Experimentally, Se2Zr (P-3m1) has a band gap of 1.18 eV. Calculations on Se2Zr (space group #166) with r²SCAN+D3(BJ) yield a calculated band gap of 0.69 eV.
With GW (G₀W₀@HSE06), we obtain for CdSnTe4Zn2 (space group #82) (+1.5% uniaxial strain along [001], other dimensions held) a calculated band gap of 1.24 eV.
Calculations on Ag2CdSe3SiTe (space group #8) with HSE06 yield a calculated band gap of 1.18 eV.
Calculations on C3Lu2N6 (space group #167) with PBEsol yield a calculated band gap of 3.96 eV.
Calculations on Nb2Se3Te (space group #187) with r²SCAN+D3(BJ) yield a calculated band gap of 0.00 eV.
With DD-RSH-CAM+SOC, we obtain for Mg6TiO8 (space group Fm-3m) a calculated band gap of 7.87 eV.
Calculations on Si4GeC3 (space group P-43m) (+1.6% biaxial strain in the (001) plane, other dimensions held) with optB88-vdW yield a calculated band gap of 0.00 eV.
As measured, BaZr0.5Sn0.5O3 (alloy, Pm-3m) at ambient pressure has a band gap of 4.2 eV (UV-vis diffuse reflectance at room temperature). Calculations on Ba2O6SnZr (space group #225) (at 6 GPa) with HSE06 yield a calculated band gap of 6.37 eV.
When unstrained AlAs (F-43m) is measured, the band gap is 2.16 eV (298 K). Calculations on zinc-blende AlAs (space group F-43m) (+3% uniaxial strain along [110]) with optB88-vdW yield a calculated band gap of 1.36 eV.
With HISS, we obtain for Bi4Se2S (space group R-3m) (at 4.5 GPa) a calculated band gap of 0.00 eV.
Calculations on In4NiPd2 (space group #166) with HSE12s+SOC yield a calculated band gap of 0.00 eV.
Calculations on AgCdCl3 (space group #162) with GW (G₀W₀@r²SCAN) yield a calculated band gap of 4.24 eV.